- Cs2PtCl2Br2 in Pmm2, -1% biaxial strain in the (001) plane: rev-vdW-DF2 theoretical direct gap Eg,dir 1.576 eV
- MgInGaTe₂S₂ in P1: PET-MAD-S 1.6 (machine-learned potential) average volume per atom 28.7 Å³ per atom
- Sc6CoRu3Ni2 in I4mm: DFT (PBEsol) longitudinal sound speed in the polycrystalline material 5.783 km s⁻¹, polycrystalline transverse sound velocity 3.106 km s⁻¹, Debye temperature from elastic constants 414.4 K
- ordered Bi₂Se₀.₅Te₂.₅ in R3̄m, +0.8% uniaxial strain along [1-100]: GFN1-xTB (tight binding) (remark: without LO-TO splitting) maximum zone-center phonon frequency (no LO-TO splitting) 212 cm^-1
- InAl5As6 in C222: DFT (PBEsol) (remark: without LO-TO splitting) maximum zone-center phonon frequency (no LO-TO splitting) 375 cm^-1
- MgCuAgSiSe4 in I-4: PET-OMat-S (machine-learned potential) average volume per atom 24.1 Å³ per atom
- ZnGa₂STe₂Se in P1, +0.8% biaxial strain in the (100) plane: DFT (r2SCAN) longest S bond length in the first coordination shell 2.389 angstrom, ε⊥ (normal to the (100) plane) -0.604 %
- SrCuSi in P-6m2, on the lattice of SrGaSi: OFR2 theoretical energy gap 0.00 eV
- IrPdHf₂ in Fm3̄m: vdW-DF2 density of states N(E) averaged over approximately EF ± 0.2 eV 0.878 states/eV per atom, average electron speed at the Fermi level 4.351 10⁵ m/s, polarization-averaged intraband plasma energy 5.058 eV, direction-averaged ρλ 9.117 10⁻¹⁶ Ω m²
- α′-CoFe, -1.2% biaxial strain in the (110) plane: MACE-MPA-0 (machine-learned potential) average volume per atom 11.5 Å³ per atom [experiment: unstrained CoFe (Pm-3m): volume 11.66 Å³/atom (diffraction)]
- NaO₂Cl in C2/c, -0.5% uniaxial strain along [001]: r²SCAN+D3(BJ) strain energy per atom 0.066 meV/atom, stress along the uniaxial loading direction (positive for tension) -0.284 GPa
- Na₃La₃S₃Te₂Se in Cm: SevenNet-0 (machine-learned potential) (remark: without LO-TO splitting) maximum zone-center phonon frequency (no LO-TO splitting) 200 cm^-1
- Cd3Zn2Se4Te in Imm2: DFT (PBEsol) E_form -0.54 eV per atom
- ordered Cd₀.₅Zn₀.₅Se₀.₅Te₀.₅ in P3m1: DFT (PBEsol) theoretical direct gap Eg,dir 0.151 eV
- RuAg₃ in P6̄m2: HISS theoretical energy gap 0.00 eV
- ordered TiAgCuIn₀.₅Al₀.₅ in P4̄m2: rVV10 density of states N(E) averaged over approximately EF ± 0.2 eV 0.555 states/eV per atom
- Zr₂CrMnFe₂ in C2/m: SevenNet-0 (machine-learned potential) E_form -0.23 eV per atom
- TiVC₂ in R3̄m: DFT (PBEsol) density of states N(E) averaged over approximately EF ± 0.2 eV 0.401 states/eV per atom, average electron speed at the Fermi level 4.229 10⁵ m/s, polarization-averaged intraband plasma energy 4.761 eV, in-plane Drude plasma frequency 4.694 eV, Drude plasma frequency for light polarized along c 4.892 eV, direction-averaged ρλ 10.41 10⁻¹⁶ Ω m²
- AgCuF₆ in R3̄: TASK net spin moment 0.03 Bohr magnetons per atom
- AlPSnS in P3m1: PET-OMat-S+D3(BJ) (machine-learned potential) average volume per atom 23.3 Å³ per atom
- PdSi in P4/nmm: DFT (PBEsol) average volume per atom 14.0 Å³ per atom [experiment: PdSi (Pnma): volume 14.65 Å³/atom (diffraction)]
- Sr₂PdCu in R3m, -2% biaxial strain in the (11-20) plane: DFT (PBEsol) lowest q = 0 optical phonon frequency ν_opt (minus sign if imaginary) 74.82 cm^-1
- MoPt₂ in Immm, -3% uniaxial strain along [010]: hybrid DFT (HSE06) lowest q = 0 optical phonon frequency ν_opt (minus sign if imaginary) 118.8 cm^-1
- ordered LuTe₀.₅S₀.₅ in R3̄m: hybrid DFT (HSE06) average volume per atom 23.3 Å³ per atom
- rhombohedral LaGaO3 in R-3c, -1% uniaxial strain along [0001]: DFT (r2SCAN) lowest q = 0 optical phonon frequency ν_opt (minus sign if imaginary) 53.33 cm^-1, directionally averaged lattice thermal conductivity κL at 300 K 4.351 W/mK, phonon thermal conductivity perpendicular to the c-axis at 300 K 3.943 W/mK, κph ∥ c at 300 K 5.167 W/mK, orientation-averaged phonon thermal conductivity at 300 K for isotopically pure material 4.359 W/mK
- In₃Ga₄P₆As in R3m, on the lattice of In3Al4P6As: hybrid DFT (HSE06) theoretical energy gap 1.51 eV
- NbVFe₂Sb₂ in P4̄m2: PBEsol+U theoretical energy gap 0.59 eV
- Sr₂LaCu in P4mm: DFT (PBEsol) C33 33.98 GPa, C44 12.26 GPa, polarization-averaged intraband plasma energy 2.559 eV, in-plane Drude plasma frequency 2.589 eV, Drude plasma frequency for light polarized along c 2.497 eV, direction-averaged ρλ 19.78 10⁻¹⁶ Ω m²
- Hf₃Bi₂ in R3̄m: DFT (r2SCAN) E_form -0.14 eV per atom
- BaSb₂As₂O₁₁ in R3̄m: DFT (r2SCAN) average volume per atom 15.4 Å³ per atom
- Sc₂Zr₂O₇ in Fd3̄m: DFT (PBEsol) shear modulus (VRH average) 81.81 GPa, E_Hill 212.3 GPa, C11 332.7 GPa, C12 96.30 GPa, C44 63.71 GPa
- Al₆As₅Sb in C222, at 2 GPa: DFT (PBEsol) (remark: without LO-TO splitting) maximum zone-center phonon frequency (no LO-TO splitting) 385 cm^-1